DFT results

formula  symmetry  system  theory  remark  result  measured
PtNiSi  P42/mmc  -  GAM  -  calculated band gap 0.00 eV  PtNiSi (P-62m): band gap 0 eV (metallic, no gap)
tetragonal Ni₂HfSi₃  P4̄m2, no. 115  -  r²SCAN+rVV10  -  ΔHf -0.47 eV/atom  -
rhombohedral Au₃Sr₂Ge  R3̄m, no. 166  -  HSE06  without LO-TO splitting  highest phonon wavenumber at q = 0 (without LO–TO splitting) 144 cm^-1  -
hexagonal N (nitrogen)  P6₃/mmc, no. 194  under 0.5 GPa pressure  rev-vdW-DF2  -  wavenumber of the lowest-lying optical phonon at the Brillouin zone centre (negative if imaginary) -54.27 cm^-1  -
BaPb2F6  Immm  at 5 GPa  HSE06  -  calculated band gap 5.72 eV  -
InAlPSb  Pmm2  at 2 GPa  PBEsol  without LO-TO splitting  highest phonon wavenumber at q = 0 (without LO–TO splitting) 389 cm^-1  -
tetragonal Ga₆ScMg  P4/mmm, no. 123  -  AM05  -  density of states N(E) averaged over approximately EF ± 0.2 eV 0.460 states/eV per atom  -
AgBGeO4  I-4  -  r2SCAN  -  ΔHf -1.66 eV/atom  -
Ag2P2O7  C2/m  +3.38% shear strain between [001] and [010]  HSE06  -  calculated band gap 0.52 eV  -
trigonal Zn₃Mg₃Se₅Te  P3m1, no. 156  -  PET-OMAD-S (machine-learned potential)  -  mean atomic volume 25.2 Å³ per atom  -
CsKNaP  P-3m1  -  r2SCAN  -  ΔHf -0.39 eV/atom  -
cubic RhRuTi₂  Fm3̄m, no. 225  -  LDA  -  mean atomic volume 14.0 Å³ per atom  -